First-principles data

| formula | space group | system | functional | remark | result | lab value |
|---|---|---|---|---|---|---|
| anatase modification of TiO2 | - | (100) film at -0.5% biaxial strain, space group Imma, the ideal anatase cell's axes | PBEsol | not checked against measurements | lattice constant a 3.786 angstrom; lattice constant b 3.751 angstrom; cell parameter along the c axis 9.505 angstrom; formula unit volume V_fu 33.74 Å³ | - |
| SrTiO3 perovskite | - | (110) film clamped to the lattice of SrIrO3, space group Cc, pseudocubic axes a ≤ b | r2SCAN+rVV10 | not checked against measurements; its symmetry isn't settled | lattice constant a 3.904 angstrom; lattice constant b 3.905 angstrom; cell parameter along the c axis 3.934 angstrom; formula unit volume V_fu 59.95 Å³; average bond angle at the anions bridging octahedra 172.6 deg; maximum lattice angle deviation from 90° 0.9 deg | - |
| yttrium-doped zinc blende Al0.75Sc0.25N, 2.08 at.% on the cation sublattice | - | σ = 0, single SQS configuration, Al35Sc12YN48 | PBEsol | not checked against measurements | a 4.512 angstrom | - |
| layered-hexagonal GaN with zero layer buckling imposed | - | epitaxially strained to the (0001) plane of the wurtzite phase at +3% biaxial strain | r²SCAN | not checked against measurements | a 3.279 angstrom; unit-cell edge c 4.811 angstrom | - |
| polar Pca2₁ Hf0.5Zr0.5O2 containing Fe on 12.5% of cation sites together with compensating O-site vacancies on 3.12% of O sites | - | σ = 0, single SQS configuration, Hf14Zr14Fe4O62 | HSE06 | not checked against measurements | a 5.257 angstrom; b 5.028 angstrom; unit-cell edge c 5.073 angstrom | - |
| rock salt AlN with In on 50% of the cation sites | - | stress-free, one quasi-random Al24In24N48 cell | PBEsol | not checked against measurements | a 4.402 angstrom | - |
| Ruddlesden-Popper Ba2HfO4 | - | (001) film at +2% biaxial strain, space group P42/ncm, the ideal Ruddlesden-Popper cell's axes a ≤ b | LDA | not checked against measurements; functionals give different space groups | lattice constant a 4.197 angstrom; lattice constant b 4.197 angstrom; cell parameter along the c axis 13.038 angstrom; formula unit volume V_fu 114.85 Å³; average bond angle at the anions bridging octahedra 176.8 deg | - |
| Mo2C | Pbcn | setting with a shortest and b longest | r²SCAN | - | lattice constant a 4.725 angstrom; lattice constant b 6.052 angstrom; unit-cell edge length c 5.209 angstrom | a = 4.731 Å (powder XRD, on the paper's own axes) |